1. kochkarite (PbBi4Te7), -1.5% isotropic strain within the (0001) plane: PBE+D3(BJ) a-axis length 4.343 angstrom, c lattice constant 24.20 angstrom, ρ 8.134 g cm⁻³, mean nearest-neighbor separation 3.104 angstrom, shortest Bi–neighbor distance in the first coordination shell 3.053 angstrom, longest Bi–neighbour distance in the first coordination sphere 3.231 angstrom [expt.: unstrained PbBi4Te7 (kochkarite, P-3m1): density = 7.89 g/cm³ (calculated from X-ray cell); unstrained PbBi4Te7 (GeSb4Te7 type, trigonal, P-3m1): a = 4.42 Å]
2. B1 beryllium selenide: GFN1-xTB (tight binding) Voigt–Reuss–Hill shear modulus 86.49 GPa, Hill-averaged Young's modulus 201.4 GPa, relative energy vs. the sphalerite-type polymorph 754.6 meV atom⁻¹, νH 0.164, longitudinal wave velocity of the polycrystalline aggregate 6.651 km s⁻¹, vt (polycrystal) 4.215 km s⁻¹
3. Cd2SSe [P3m1, no. 156], ordered P3m1 structure with 33% unlike-atom pairs: hybrid DFT (HSE06) calculated band gap 1.74 eV
4. HfSSe [P3m1, no. 156], -3.6% isotropic strain within the (0001) plane: optB88-vdW cell volume per atom 22.6 Å³ per atom
5. PdNi3Si4 [Pm, no. 6]: TPSS DOS near EF (about ±0.2 eV) 0.305 states/eV per atom
6. SnGeSi2O8 [P3, no. 143], +2.4% isotropic strain within the (0001) plane: DFT (PBE) direction-averaged hole mass mh (harmonic mean) 2.607 m₀, total energy per atom referenced to zero strain 3.178 meV atom⁻¹, average in-plane stress (σxx + σyy)/2 (tensile > 0) 1.366 GPa
7. CoAg [R-3m]: DFT (PBE) DOS near EF (about ±0.2 eV) 0.985 states/eV per atom, ⟨vF⟩ 3.558 10⁵ m/s, near-EF spin polarization -69.48 %, maximum local spin moment 1.793 μB, energy relative to the Cmmm phase -47.32 meV atom⁻¹
8. V5MoN6 [P-6m2]: PET-OMat-S (machine-learned potential) E_f -1.10 eV atom⁻¹
9. CaCd2As2 [P-3m1, no. 164]: PBEsol+D3(BJ) cell volume per atom 22.4 Å³ per atom [expt.: volume = 23.99 Å³/atom (diffraction)]
10. NaCrF4 [P21/c]: PBE+U maximum local spin moment 2.900 μB
11. Na6S5O [P31m, no. 157], -1.5% isotropic strain within the (0001) plane: DFT (r2SCAN) lowest Γ-point phonon frequency excluding acoustic modes (imaginary reported as negative) 66.64 cm⁻¹, mean high-frequency relative permittivity 3.349, long-wavelength index of refraction (isotropic average) 1.830
12. Zr2GeSiO8 [P3m1, no. 156]: PW91 calculated band gap 3.69 eV